First-principles data

[TM] Li2GeSe3 [Imm2], under biaxial strain of -1% in the (001) plane: volume = 22.7 Å³ per atom
[PBEsol+D3(BJ)] ordered Ga0.25Al0.75 [Cmmm]: volume = 15.7 Å³ per atom
[DFT-LDA] ScTaGa [P4/nmm]: volume = 18.3 Å³ per atom
[SevenNet-0 (machine-learned potential)] SrZnO2 [Pnma]: volume = 14.3 Å³ per atom [experiment: volume = 13.90 Å³/atom (diffraction)]
[r2SCAN meta-GGA] In5N2P2As [R3m], under biaxial strain of +0.8% in the (0001) plane: volume = 22.2 Å³ per atom
[PET-OMat-S (machine-learned potential)] ordered Mo0.25W0.75 [Immm], under biaxial strain of +1% in the (010) plane: volume = 16.3 Å³ per atom
[r²SCAN+D4] Ba2ZnF6 [P-3m1]: volume = 14.4 Å³ per atom
[DFT (PBEsol)] SrS4 [C2/c]: volume = 21.4 Å³ per atom